First-principles data

Compound; Symmetry; Case; Functional; Result; observed
GeSb2Te4; R3m; -; rev-vdW-DF2; "lattice parameter a 4.282 Å; unit-cell parameter c 41.23 Å; volumetric mass density 6.289 g/cc; mean NN distance 2.993 Å; closest interatomic contact involving germanium 2.853 Å"; GeSb2Te4 (stable, layered, R-3m): density 6.467 g/cm³ (calculated from lattice parameters)
LiMn5F12; Cmmm; -; PBE+U; "lattice parameter a 6.832 Å; lattice constant b 6.933 Å; unit-cell parameter c 9.850 Å"; -
orthorhombic PtSi; Pnma; biaxial ε∥ = -2.25%, (010) plane; DFT (r2SCAN); "lattice parameter a 5.485 Å; lattice constant b 3.703 Å; unit-cell parameter c 5.825 Å; volumetric mass density 12.53 g/cc; mean NN distance 2.402 Å; shortest Pt–neighbor distance in the first coordination shell 2.402 Å"; "PtSi (Pnma): a = 5.577 Å (diffraction, on the paper's own axes); unstrained PtSi (Pnma): density 12.4 g/cm³ (300 K)"
MgInAlO4; R3m; at 6 GPa; DFT-PBEsol; "lattice parameter a 3.246 Å; unit-cell parameter c 24.86 Å; volumetric mass density 5.053 g/cc; mean NN distance 1.922 Å; shortest O–neighbor distance in the first coordination shell 1.842 Å; largest O–ligand distance in the first coordination shell 2.152 Å"; -
AlGaP2; P3m1; -; DFT-PBEsol; "lattice parameter a 3.847 Å; unit-cell parameter c 6.332 Å; volumetric mass density 3.247 g/cc; mean NN distance 2.359 Å"; -
CdI2-type PtSe2; -; -; PBE+D3(BJ); "lattice parameter a 3.773 Å; unit-cell parameter c 4.810 Å; volumetric mass density 9.885 g/cc; mean NN distance 2.526 Å; closest interatomic contact involving platinum 2.526 Å"; a = 3.72, c = 5.06 Å (CdI2 type (C6)), density 9.53 g/cm³
MgZn4O5; R3m; -2.25% biaxial strain in the (0001) plane; DFT-PBE; "lattice parameter a 3.194 Å; unit-cell parameter c 40.59 Å; volumetric mass density 5.083 g/cc; mean NN distance 1.979 Å; shortest O–neighbor distance in the first coordination shell 1.960 Å; largest O–ligand distance in the first coordination shell 1.989 Å"; -
TmPrFe2Si4; Immm; -; DFT-PBE; "lattice parameter a 4.014 Å; lattice constant b 8.548 Å; unit-cell parameter c 15.80 Å"; -
cubic PbHfO3; Pm-3m; -; DFT-PBEsol; "lattice parameter a 4.107 Å; volumetric mass density 10.39 g/cc; mean NN distance 2.224 Å; closest interatomic contact involving lead 2.904 Å"; -
Li2Al2SiGe3O12; P1; +1.6% [100] uniaxial strain; DFT-PBE; "lattice parameter a 5.523 Å; lattice constant b 6.498 Å; unit-cell parameter c 6.554 Å; volumetric mass density 3.867 g/cc; mean NN distance 1.765 Å; shortest Ge–neighbor distance in the first coordination shell 1.715 Å"; -
Gd2Ni2Cd; P4/mbm; -; PBE+U; "lattice parameter a 7.393 Å; unit-cell parameter c 3.775 Å"; -
BaVSi3O9; Cc; -; PBE+U; "lattice parameter a 11.57 Å; lattice constant b 6.713 Å; unit-cell parameter c 9.859 Å; β angle of the conventional unit cell 90.80 degrees"; -